First-principles data

crystal  symmetry  system  functional  remark  result  experiment
NaHgSbO4  I-4, no. 82  -  HSE12s  doubtful: it relaxed to a cell whose proportions differ from the given one's by over 8%; without LO-TO splitting  top optical phonon 776 cm⁻¹  -
LaPt4Zn  Cmmm, no. 65  -  MACE-MPA-0 (machine-learned potential)  without LO-TO splitting  top optical phonon 212 cm⁻¹  -
Ba4Mn4Sn3Ge  I4mm, no. 107  -  HSEsol  not the ground state; doubtful  volume 30 Å³ per atom  -
Fr2MnI2Cl4  I4/mmm, no. 139  -  DFT-HSE06  doubtful: the cell and its end members may not have kept one structure  energy of mixing from Fr2MnCl6 and Fr2MnI6 in the Fm-3m structure -32.30 meV/atom  -
chalcopyrite MgSiP2  I-42d  +1.5% shear strain between [100] and [001]  DFT-r2SCAN  -  energy relative to the unstrained cell 0.827 meV/atom; shear stress 0.848 GPa  -
GaAl3P2Sb2  P-4m2, no. 115  -  MS-B86bl  -  volume 25 Å³ per atom  -
Mo5Pt  Cmmm, no. 65  -  DFT-HSE06  -  lowest optical phonon at the zone centre (negative if imaginary) -36.07 cm⁻¹  -
CaMgAgAlS4  I-4, no. 82  -  DFT-r2SCAN  -  static permittivity 7  -
ordered PbS0.4Se0.6  I4/mmm, no. 139  -  mBEEF  -  mean electron mass 0.17 electron masses  -
BeO  P42/mnm  +1% uniaxial strain along [001]  r2SCAN-L  -  theoretical band gap 7.6 eV  unstrained BeO (wurtzite, P63mc): band gap = 10.6 eV
δ1-molybdenum mononitride  -  +0.75% shear strain between [1-100] and [11-20]  DFT-r2SCAN  -  density of states within about 0.2 eV of the Fermi level 0.533 states/eV per atom; mean Fermi velocity 6.451 10⁵ m/s; energy relative to the unstrained cell 0.408 meV/atom; shear stress 1.741 GPa  -
PbMg2ZnSeTe3  Amm2, no. 38  on the lattice of HgMg2ZnSeTe3  DFT-r2SCAN  -  density of states within about 0.2 eV of the Fermi level 0.142 states/eV per atom  -
Ta4WMoAg2  Amm2, no. 38  on the lattice of Ta4WMoRu2  HSE12s+SOC  -  density of states within about 0.2 eV of the Fermi level 0.585 states/eV per atom  -
Ti3MoSi2  Cmmm, no. 65  -  PET-OMAD-S (machine-learned potential)  -  bulk modulus 156 GPa  -
ilmenite-type ZnTiO3  R-3  +1.5% uniaxial strain along [0001]  r2SCAN+D3(BJ)-ATM  -  energy relative to the unstrained cell 1.598 meV/atom; uniaxial stress, positive in tension 3.335 GPa  -
ZrRu4Si3  P4/mmm, no. 123  -  DFT-HSE06  -  theoretical band gap 0.0 eV  -
CdSiF6  R-3  +1% biaxial strain in the (10-10) plane  HSE06+BSE  -  binding energy of the lowest direct exciton 1.642 eV; energy of the lowest bright exciton 6.279 eV; refractive index at 589 nm with excitons 1.462  -
KGaSe2  C2/c, no. 15  +2.4% biaxial strain in the (001) plane, other dimensions held  DFT-PBEsol  -  theoretical smallest direct gap 2.341 eV  -
Li3HF2  Immm  -  DFT-PBEsol  doubtful  hole mass (harmonic mean over directions) 1.362 m_e  -
Cr3N2  R-3m, no. 166  -  r2SCAN+rVV10  -  energy of formation -0.5 eV per atom  -
Cd4MgTe5  R3m  -  DFT-HSE06  -  theoretical smallest direct gap 1.754 eV  -
Cs2Ca2AsP  P4mm, no. 99  -  DD-r2SCANH  -  theoretical smallest direct gap 2.955 eV  -
NaAu2AlF6  R-3  -  MS-B86bl  -  energy of formation -1.8 eV per atom  -
RuAgZn2  P4/mmm, no. 123  -  DFT-PBEsol  -  lowest optical phonon at the zone centre (negative if imaginary) 104.8 cm⁻¹; resistivity from phonons at 300 K (in the basal plane) 5.065 μΩ cm; resistivity from phonons at 300 K (along c) 11.30 μΩ cm; electron-phonon coupling constant λ 0.116; electrons' mean free path at 300 K 22.68 nm  -
SbAsN6  R3, no. 146  -  DFT-PBEsol  without LO-TO splitting  top optical phonon 906 cm⁻¹  -
Na3MnH6  R-3  -  revTPSS  doubtful: it includes the strain energy of another functional's geometry  energy of formation -0.1 eV per atom  -
ZnSnSb2  I-42d  -  DFT-r2SCAN  -  volume 32 Å³ per atom  -
MgTl2SiSe4  I-42m, no. 121  +2% biaxial strain in the (001) plane, other dimensions held  DFT-HSE06  -  mean distance to the nearest neighbour 2.582 Å; shortest distance from Se to its first shell of neighbours 2.295 Å; longest distance from Se to its first shell of neighbours 2.295 Å  -
TiSn3SSe7  P3m1, no. 156  -  PET-OMat-S+D3(BJ) (machine-learned potential)  -  volume 24 Å³ per atom  -
K2Li2TiTe4  C222  -  DFT-HSE06  -  theoretical smallest direct gap 1.920 eV  -
Ca2Cu2AsSb  P-6m2, no. 187  +2.4% biaxial strain in the (10-10) plane, other dimensions held  DFT-r2SCAN  without LO-TO splitting  top optical phonon 224 cm⁻¹  -
cubic calcium zirconium hexafluoride  Fm-3m, no. 225  +2.4% biaxial strain in the (001) plane, other dimensions held  DD-RSH-CAM  -  theoretical smallest direct gap 14.28 eV  -